Simulation summary

* YZn2Al2 (I4/mmm): LDA+SOC density of states N(E) averaged over approximately E_F ± 0.2 eV 0.267 states/eV per atom
* Ba2SSe (R3m): r²SCAN V/N 35 Å³/atom
* Sc2SeSCl2 (Pmm2): HSE06+D3 theoretical band gap 2.6 eV
* Ru-Ti-Al compound Ru2TiAl3 (Amm2): GGA-PBEsol (remark: doubtful: it relaxed to a cell whose proportions differ from the given one's by over 8%) density of states N(E) averaged over approximately E_F ± 0.4 eV 0.568 states/eV per atom, frequency of the highest optical mode at Γ in the computed cell 403.7 cm⁻¹, enthalpy of mixing ΔH_mix from the I4/mmm end members RuAl2 and RuTi2 40.36 meV per atom
* Sn2S5 (tin sulfide) (C2/m): GGA-PBEsol V/N 25 Å³/atom
* CsBrF2 (Pnnm): PET-MAD-S 1.6 (machine-learned potential) Debye temperature from elastic wave velocities 136.3 K
* Cu2GaBS4 (I-4), +1.5% uniaxial strain along [100]: HSE lowest ω_opt(Γ) (< 0 if imaginary) 81.59 cm⁻¹
* ilmenite-type MgGeO3 (R-3): r²SCAN bulk modulus K 191 GPa; vs lab value: bulk modulus = 187 GPa (ilmenite)